First-principles data

CdCrSn intermetallic in P4/nmm / rVV10 / net magnetic moment μ: 0.00 Bohr magnetons per atom
lithium iron titanium oxide LiFeTi2O6 in R3 / PBEsol+SOC (remark: not the ground state) / net magnetic moment μ: 0.50 Bohr magnetons per atom
RuCo2Ga intermetallic in Fm-3m, with the lattice vectors of FeCo2Ga / HISS / net magnetic moment μ: 1.36 Bohr magnetons per atom
MnAu2Ga intermetallic in Fm-3m / hybrid DFT (HSE06) / net magnetic moment μ: 1.13 Bohr magnetons per atom
VMoSe3Te in P3m1, with the lattice vectors of TaMoSe3Te / PBEsol+SOC / net magnetic moment μ: 0.15 Bohr magnetons per atom
nickel tin oxide Ni2SnO4 in Fd-3m / DFT (r2SCAN) (remark: not the ground state) / net magnetic moment μ: 0.57 Bohr magnetons per atom
VRu2Si in Fm-3m, at 5 GPa / DFT (LDA) (remark: not the ground state) / net magnetic moment μ: 0.15 Bohr magnetons per atom
cubic perovskite SrFeO3 in Pm-3m / TM / net magnetic moment μ: 0.69 Bohr magnetons per atom [expt.: saturation moment per atom 0.7 μB (in a saturating field, 4 K, pulsed-field magnetization along [111])]